| Compound | Symmetry | Case | Theory | Remark | Volume [Å³/atom] | expt. |
|---|---|---|---|---|---|---|
| SrAg2Al2 | I4/mmm | - | DFT (PBEsol) | - | 21.7 | - |
| Mg2SSe | P3m1 | - | DFT-LDA | - | 24.1 | - |
| Ta2NbCN2 | Ima2 | - | DFT (PBE) | - | 11.8 | - |
| Tl2SnCl6 | Fm-3m | under biaxial strain of +1.6% in the (110) plane | DFT (PBE) | - | 30.8 | unstrained Tl2SnCl6 (Fm-3m): volume 27.53 Å³/atom (diffraction) |
| α-GaN | - | - | SCAN | - | 11.4 | volume 11.52 Å³/atom (diffraction) |
| B2 RbCl | - | uniaxially strained by +3.6% along [110] | SevenNet-l3i5 (machine-learned potential) | - | 32.5 | unstrained RbCl (Fm-3m): volume 35.63 Å³/atom (diffraction) |
| CdHg2ZnTe4 | Pmm2 | uniaxially strained by -2.4% along [001] | Stillinger-Weber (force field) | - | 32.1 | - |
| CoNi2Si6 | Immm | under biaxial strain of +2.25% in the (001) plane | DFT-LDA | - | 12.7 | - |
| Ga2SeS | P-6m2 | - | PBE+D3(BJ) | - | 22.9 | - |
| In2Ga3AlN6 | Cm | - | GFN1-xTB (tight binding) | - | 14.2 | - |
| EuPd2 | Fd-3m | - | DFT (PBEsol) | - | 18.8 | - |
| Pb2CuWO6 | I4/m | +2% uniaxial strain along [001] | PET-OMat-S (machine-learned potential) | - | 13.4 | - |
| Rb3TiF7 | P4/mbm | uniaxially strained by -0.5% along [100] | PET-OMAD-S (machine-learned potential) | - | 17.6 | unstrained Rb3TiF7 (P4/mbm): volume 18.28 Å³/atom (diffraction) |
| Pb3ZrTi2O9 | Pmm2 | under biaxial strain of +2% in the (001) plane | SevenNet-l3i5 (machine-learned potential) | - | 14.3 | - |
| SnO2 | C2/c | - | rigid-ion Morse (force field) | - | 16.8 | SnO2 (P42/mnm): volume 11.92 Å³/atom (diffraction) |
| Sr2CrReO6 | Fm-3m | -3% biaxial strain in the (111) plane | CHGNet 0.3.0 (machine-learned potential) | - | 12.1 | - |
| PtSeTe | P3m1 | - | MACE-MPA-0 (machine-learned potential) | doubtful: it relaxed to a cell whose proportions differ from the given one's by over 8% | 23.9 | - |
| AgCuAl2 | P-6m2 | - | r2SCAN+rVV10 | - | 14.7 | - |
| SnSiO4 | Pmmm | 5 GPa | DFT (PBEsol) | - | 9.9 | - |
| PbHgSSe | Pmm2 | - | DFT (PBE) | - | 28.2 | - |
| V2Se5 | Pbam | - | DFT (PBEsol) | - | 22.5 | - |
| Bi2MoO6 | Cmce | 8 GPa | DFT (PBEsol) | - | 12.4 | Bi2MoO6 (Pca21) at ambient pressure: volume 13.59 Å³/atom (diffraction) |
| Al3NAsSb | P3m1 | - | DFT (PBEsol) | - | 20.0 | - |
| W3MoO12 | Pmm2 | +0.8% biaxial strain in the (001) plane | r2SCAN meta-GGA | - | 14.1 | - |